Calculations on ordered In0.8Ga0.2As0.2Sb0.8 (I-4m2, #119) with hybrid DFT (HSE06) yield a computed band gap of 0.21 eV.
Calculations on CeCu2Si2 (I4/mmm, #139) with DFT (r2SCAN) yield a volume of 16.1 Å³/atom. In the lab, CeCu2Si2 (I4/mmm) shows a volume of 16.59 Å³/atom (198 K, diffraction).
With GAM, we obtain for IrMn3Si(1 1 0) surface (P213, #198) (thickness t = 8.8 Å) a density of states within about 0.2 eV of the Fermi level of 0.879 states/eV per atom, a spin polarisation near the Fermi level of -24.78 % and a largest spin moment on one atom of 3.676 μB.
Calculations on Sc3WHf3N8 (R-3m) with DFT (r2SCAN) yield a lattice constant a of 6.301 Å, a lattice constant c of 15.53 Å, a density of 9.013 g/cm³, a mean distance to the nearest neighbour of 2.166 Å and a mean distance from Sc to its 6 nearest neighbours of 2.258 Å.